Simulation summary

SiGe (P3m1, #156)
functional: GFN1-xTB (tight binding)
remark: without LO-TO splitting
maximum zone-center phonon frequency (no LO-TO splitting): 437 1/cm
measured: Si0.5Ge0.5 (diamond-type random alloy, Fd-3m): highest zone-centre phonon = 490 cm⁻¹ (film, 300 K, Raman scattering)

BaLaSi4 (P2/m)
functional: PET-OMAD-S (machine-learned potential)
remark: without LO-TO splitting
maximum zone-center phonon frequency (no LO-TO splitting): 422 1/cm

CuPt-ordered AlGaAs2, +1.5% axial strain in the [1-100] direction
functional: PET-OMat-S (machine-learned potential)
remark: without LO-TO splitting
maximum zone-center phonon frequency (no LO-TO splitting): 346 1/cm

ScLuAl2O6 (I-42m)
functional: MACE-MPA-0+D3(BJ) (machine-learned potential)
remark: without LO-TO splitting
maximum zone-center phonon frequency (no LO-TO splitting): 856 1/cm